First-principles data

BaPdIn₂Si in I4mm was studied in r2SCAN meta-GGA, where its bulk modulus equals 64 GPa.

SrV3O8 in C2/m was studied in r²SCAN+U, where its bulk modulus equals 60 GPa.

Within r²SCAN+rVV10, Na₂HfTe₃ in C2/m is found to have a bulk modulus of 32 GPa.

Within r2SCAN meta-GGA, CaCu in Cmcm is found to have a bulk modulus of 40 GPa.

NaSi in C2/c was studied in r²SCAN+rVV10, where its bulk modulus equals 24 GPa. Experimentally, it has a bulk modulus of 24 GPa (powder, Murnaghan equation of state).

Within r2SCAN meta-GGA, NiPt₁₅Se₁₆ in Fmmm is found to have a bulk modulus of 116 GPa.

GdScO2 in R-3m was studied in r2SCAN meta-GGA, where its bulk modulus equals 150 GPa.

LaZn₂PN₄ in I4̄2m was studied in r2SCAN meta-GGA, where its bulk modulus equals 165 GPa.

Within r2SCAN meta-GGA, Be35CoSe36 in P1 is found to have a bulk modulus of 56 GPa.

NdRh₃Si₂ in Imma was studied in r2SCAN meta-GGA, where its bulk modulus equals 183 GPa.

Within r²SCAN+rVV10, NiAsS₃ in C2/m is found to have a bulk modulus of 40 GPa.

CoPdSb₂ in P3̄m1 was studied in r2SCAN meta-GGA, where its bulk modulus equals 117 GPa.

TlCu₃S₃ in Pm3̄n was studied in r2SCAN meta-GGA, where its bulk modulus equals 75 GPa.

Mn₃Ni₁₂Sb in Im3̄m was studied in r2SCAN meta-GGA, where its bulk modulus equals 186 GPa.

Within r2SCAN meta-GGA, K₄ZnAs₂ in R3̄m is found to have a bulk modulus of 17 GPa.

Within r2SCAN meta-GGA, Ca₄ZnIn₃ in P4/mmm is found to have a bulk modulus of 38 GPa.

Mg₅Zr₃ in P4/mmm was studied in r2SCAN meta-GGA, where its bulk modulus equals 56 GPa.

Sr2(O2)F2 in C2/m was studied in r2SCAN meta-GGA, where its bulk modulus equals 77 GPa.

Cs2MgTe2 in Ibam was studied in r²SCAN+rVV10, where its bulk modulus equals 17 GPa.

Within r2SCAN meta-GGA, HfTi₂O₆ in C2/m is found to have a bulk modulus of 174 GPa.

Cu₂MgZrSe₄ in I4̄2m was studied in r²SCAN+rVV10, where its bulk modulus equals 64 GPa.

Y₆Co₂Ga in Immm was studied in r2SCAN meta-GGA, where its bulk modulus equals 53 GPa.

Within r2SCAN meta-GGA, In8TcAs7S32 in I-4 is found to have a bulk modulus of 18 GPa.

CeAu₂In in Fm3̄m was studied in r2SCAN meta-GGA, where its bulk modulus equals 85 GPa.